Stillinger-Weber (force field) predicts that Zn3SSeTe [Imm2] (remark: without LO-TO splitting) has an ω_max(Γ) of 426 1/cm.
r²SCAN gives trigonal HgCd3Se3Te [P3m1, No. 156] (keeping the HgZn3Se3Te lattice) an average nearest-neighbor distance ⟨dNN⟩ of 2.537 angstrom and a Cd-site bond length averaged over the 4 nearest neighbours of 2.536 angstrom.
optB88-vdW gives triclinic C5H4P2O3Se2 [P-1, No. 2] a hole effective mass (harmonic mean over directions) of 2.466 mₑ.
GGA-PBEsol predicts that CoNiCu9Al [P3m1] has a net magnetic moment μ of 0.09 Bohr magnetons per atom.
GGA-PBEsol predicts that tetragonal intermetallic TiAu2 [I4/mmm, No. 139] ((110)-plane biaxial strain: +0.75%) has a strain perpendicular to the (110) plane of -0.453 %.
HSE gives tetragonal ReRu2Sb (rhenium ruthenium antimonide) [I4/mmm, No. 139] a formation energy per atom of 0.36 eV/atom.
DFT-LDA predicts that AlGaTe2 [Cm] has a hole effective mass (harmonic mean over directions) of 0.268 mₑ.
r²SCAN gives tetragonal intermetallic MgScTi4Co6 [I4/mmm, No. 139] (at 15 GPa) a net magnetic moment μ of 0.26 Bohr magnetons per atom.
vdW-DF2 gives monoclinic Ti2NbWCo4Al4 [Cm, No. 8] a formation energy per atom of -0.32 eV/atom.
In the lab, unstrained CuMnO2 (triclinic, magnetically ordered, P-1) shows an ordered moment of 3.05 μB (powder, for Mn, earlier neutron diffraction). SCAN predicts that triclinic CuMnO2 (copper manganese oxide) [P-1, No. 2] (ε_biax = +2% in the (001) plane, all other strains zero) has a highest spin moment of any atom of 3.696 μ_B.
GGA-PBEsol predicts that orthorhombic intermetallic TiNbMoCu [Pmmm, No. 47] ((001)-plane biaxial strain: +1%) has a N(E) within ~0.4 eV of EF of 0.871 states/eV per atom, an energy difference ΔE with respect to the unstrained lattice of 2.218 meV atom⁻¹ and a half-trace of the in-plane stress tensor (compression negative) of 2.513 GPa.
BEEF-vdW gives monoclinic intermetallic Mn3Pd7 [C2/m, No. 12] (ferromagnetic) a net magnetic moment μ of 1.37 Bohr magnetons per atom.
r²SCAN gives tetragonal intermetallic Mg3NbAu4 [P4/mmm, No. 123] a calculated bandgap of 0.00 eV.
HSE predicts that TaNbV2O6 [R3] (no spin) has a calculated bandgap of 0.00 eV.
HISS+SOC gives monoclinic C10H8I2N2Ni [C2/c, No. 15] a calculated direct band gap of 2.497 eV and a hole effective mass (harmonic mean over directions) of 2.241 mₑ.
GGA-PBEsol predicts that Sc4Al3N7 [R3m] (remark: doubtful: the gap is so narrow that the bands may be inverted) has a hole effective mass (harmonic mean over directions) of 0.445 mₑ.